{"formula": "IrCo7", "sg": "P-6m2", "case": "-1.5% equibiaxial strain in (0001)", "xc": "PBEsol", "mean atomic volume [Å³/atom]": 10.8}
{"formula": "rutile HfO2", "sg": "P42/mnm", "xc": "PBE", "mean atomic volume [Å³/atom]": 12.8, "lab value": "HfO2 (P21/c): volume 11.53 Å³/atom (diffraction)"}